Simulation summary

With DFT-r2SCAN, we obtain for NaCaZn₂Ge₂ (P3̄m1, No. 164) an average volume per atom of 21 Å^3/atom.

With DFT-PBE, we obtain for gamma-Sr₂GeSe₄ a ΔE_f of -1.3 eV/atom.

Calculations on CaFeAs (Pnma, No. 62) with DFT-r2SCAN yield a mass per unit volume of 4.80 g/cc, an atomisation energy per atom of 3.86 eV/atom and a density of states at the Fermi level of 0.183 per eV per atom.

With DFT-r2SCAN, we obtain for SrTl (Pm3̄m, No. 221) an incompressibility of 30 GPa.

With DFT-HSE06, we obtain for Mn2SeS (P-6m2) a magnetic moment per atom of 0.0 μB per atom.

With PBEsol with Hubbard-I f levels, we obtain for YbNi2Sn (Fm-3m) a calculated band gap in the Hubbard-I approximation (zero or set by a 4f level) of 0.0 eV.

With DFT-r2SCAN, we obtain for Na₂RhH₇ (Cmcm, No. 63) a mass per unit volume of 2.64 g/cc, an energy above the convex hull of competing phases of -2 meV per atom and an atomisation energy per atom of 2.69 eV/atom.

With r2SCAN+U, we obtain for MnPuF₆ (Cmcm, No. 63) (remark: the magnetic order is undecided) a magnetic moment per atom of 1.1 μB per atom.

Calculations on NaAg₂AlF₆ (Fm3̄m, No. 225) with DFT-r2SCAN yield a modulus of rigidity (G) of 28.7 GPa and a Young's modulus of 76 GPa.

With DFT-PBE, we obtain for K₂Mn₃S₄ (C222, No. 21) an average volume per atom of 23 Å^3/atom.

Calculations on TlAgTe₂ (P4̄m2, No. 115) with DFT-r2SCAN yield a ΔE_f of -0.2 eV/atom. As measured, TlAgTe2 (I-4m2) has a formation enthalpy of -71.51 kJ/mol (298 K, EMF).

Calculations on RaBaSiS₄ (Pnma, No. 62) with r2SCAN+rVV10 yield a ΔE_f of -1.9 eV/atom.